CsTlSe (space group P4/nmm, tetragonal) by AM05 → theoretical E_g (direct) 1.067 eV
Mg3NbAu4 (space group P4/mmm, tetragonal), -1% biaxial strain in the (001) plane by revTPSS (remark: doubtful: the k-mesh, or the interpolation on it, may be too coarse) → mean density of states in a window of roughly ±0.2 eV centred on E_F 0.423 states/eV per atom
MoNi2Cu (space group I4/mmm, tetragonal) by r2SCAN → E_form 0.1 eV atom⁻¹
chlorine azide (N3Cl) (space group Cmc21, orthorhombic) by TASK → theoretical E_g (direct) 3.134 eV
NiZrGeAs (space group P4/nmm, tetragonal), at 8 GPa by LDA → net magnetization 0.0 μB per atom
K5CuP2 (space group R-3m, rhombohedral) by sX-LDA → theoretical energy gap 1.1 eV
silicon ditelluride (SiTe2) (space group I4/mcm, tetragonal) by PBEsol → V/N 25 Å^3/atom
W2S3Se (space group R3m), -2.4% biaxial strain in the (0001) plane by HSE06+D3(BJ) → theoretical E_g (direct) 2.560 eV
SnBiS (space group C2/m) by rev-vdW-DF2 → V/N 30 Å^3/atom
CuAsN2 (space group I-42d, tetragonal) by HSE06 → theoretical E_g (direct) 1.664 eV, reciprocal of the direction-averaged inverse hole effective mass 1.644 m0
Hg3Bi2S2Cl8 (space group C2/m, monoclinic) by HSE06@PBE → theoretical energy gap 4.0 eV [observed: band gap 3.26 eV (optical measurement)]
Si2GeSn (space group P2/m), +1.5% biaxial strain in the (010) plane, other dimensions held by HSE06 (remark: doubtful: the step to a band edge, which was taken from another method's bands, may not hold here) → theoretical energy gap 0.0 eV